DFT results

compound & space group & case & method & remark & result & observed \\
\hline
Ga$_{2}$AlN$_{3}$ (gallium aluminum nitride) & Immm & uniaxial [100] strain of -3%, laterally clamped & GGA-PBEsol & - & frequency of the lowest Γ-point optical mode (negative values denote imaginary frequencies) 177.7 cm^-1; average ε$_{∞}$ 6.718 & - \\
AgCl₆InRb₂ double perovskite & Fm3̄m, No. 225 & - & GGA-PBEsol & - & density 3.681 g/cc; mean distance to the closest neighbouring atom 2.756 Å; lattice parameter along the a axis 10.30 Å; mean distance between the rubidium site and the 12 closest atoms 3.644 Å & - \\
1T-PtSe$_{2}$ & - & under biaxial strain of +2.4% in the (0001) plane & optB88-vdW & doubtful: it relaxed to a cell whose proportions differ from the given one's by over 8% & frequency of the lowest Γ-point optical mode (negative values denote imaginary frequencies) 153.3 cm^-1 & - \\
half-Heusler NbCoSb & - & - & rVV10 & - & calculated band-gap energy 0.00 eV & - \\
rhombohedral WS$_{2}$ & - & at p = 0.5 GPa & DFT-LDA & - & atomic volume 17.0 Å3/atom & WS2 (R3m) at ambient pressure: volume 17.74 Å³/atom (diffraction) \\
ordered LiCl$_{0.5}$Br$_{0.5}$ & P3m1 & under biaxial strain of +1% in the (0001) plane & revPBE+D3(BJ) & - & frequency of the lowest Γ-point optical mode (negative values denote imaginary frequencies) 58.82 cm^-1; average ε$_{∞}$ 2.643 & - \\
orthorhombic Mo2 Re1 S8 W1 & Pmm2 & under uniaxial strain of +2.4% in the [010] direction & GFN1-xTB (tight binding) & doubtful: it relaxed to a cell whose proportions differ from the given one's by over 8% & atomic volume 17.8 Å3/atom & - \\
ordered GaTe$_{0.25}$Se$_{0.25}$S$_{0.5}$ & P3m1 & - & PET-MAD-S 1.6+D3(BJ) (machine-learned potential) & - & atomic volume 24.2 Å3/atom & - \\
ordered Ta$_{0.5}$Nb$_{0.5}$P & Imm2 & under biaxial strain of -3% in the (010) plane & GGA-PBE & without LO-TO splitting & ω$_{max}$(Γ) 410 cm^-1 & - \\
L10 MnGa & - & - & DFT-LDA & - & total magnetic moment per atom 1.23 Bohr magnetons per atom & - \\
h-BN & P6$_{3}$/mmc & under biaxial strain of +2% in the (0001) plane & DFT-LDA & - & atomic volume 9.1 Å3/atom & unstrained BN (P63/mmc): volume 9.04 Å³/atom (diffraction) \\
VW2MoS8 & P3m1 & at 2 GPa & PBE+D3(BJ) & - & atomic volume 16.6 Å3/atom & - \\
Hf3TiO8 & I-42m & - & r2SCAN meta-GGA & - & calculated band-gap energy 3.88 eV & - \\
GeSi7 & P-43m & - & GGA-PBEsol & - & Poisson's ratio (Voigt–Reuss–Hill average) 0.228; hardness (Vickers, empirical estimate) 9.100 GPa; longitudinal wave speed c$_{L}$ in a polycrystal 7.892 km/s; isotropic aggregate V$_{S}$ 4.685 km/s; θ$_{D}$^el 565.7 K & - \\
alpha-Ga$_{2}$O$_{3}$ & R-3c & under biaxial strain of +3% in the (0001) plane & DFT-LDA & - & orientationally averaged effective hole mass (harmonic average) 1.538 mₑ & - \\
Mn2Rh2SbIn3 & Pm & - & GGA-PBE & - & mean distance between the indium site and the 6 closest atoms 2.811 Å & - \\
ordered In$_{0.75}$Ga$_{0.25}$Se$_{0.75}$S$_{0.25}$ & P3m1 & under biaxial strain of -3% in the (0001) plane & PET-OMat-S+D3(BJ) (machine-learned potential) & - & strain energy E$_{s}$ 14.11 meV per atom; average of the two in-plane principal stresses (tension taken as positive) -2.899 GPa & - \\
ordered Ba$_{0.5}$Sr$_{0.5}$RuO$_{3}$ & Amm2 & - & GGA-PBEsol & - & d$_{max}$ from Sr to its first coordination shell 2.593 Å & - \\
Cd$_{5}$ZnSSe$_{5}$ & Cm & +2.4% [010] uniaxial strain & r2SCAN meta-GGA & - & effective mass of electrons 0.10 mₑ & - \\
SiGe & Ama2 & +2% uniaxial strain along [010] & GFN1-xTB (tight binding) & doubtful: the gap is so narrow that the bands may be crossed or inverted & calculated band-gap energy 0.12 eV & Si0.5Ge0.5 (alloy, amorphous): optical gap 1.45 eV (film, hydrogenated a-Si,Ge:H, about 50 at.% Ge, glow discharge, Tauc plot) \\
WS3 & P4/nmm & - & GGA-PBE & - & atomic volume 33.0 Å3/atom & - \\
SiVN$_{2}$F$_{2}$ & Pm & - & GGA-PBEsol & doubtful & formation energy per atom -1.74 eV per atom & - \\
zinc-blende MgO & - & - & DFT-LDA & - & lattice parameter along the a axis 4.524 Å; density 2.891 g/cc; mean distance to the closest neighbouring atom 1.959 Å & MgO (periclase, cubic, Fm-3m): density 3.6 g/cm³ \\
Ir$_{3}$VO$_{8}$ (iridium vanadium oxide) & Cmmm & - & GGA-PBEsol & - & DOS within ~0.4 eV of E$_{F}$ 0.467 states/eV per atom; spin polarization near the Fermi level 18.95 %; largest local spin magnetic moment μ$_{spin}$ 0.728 μ_B & - \\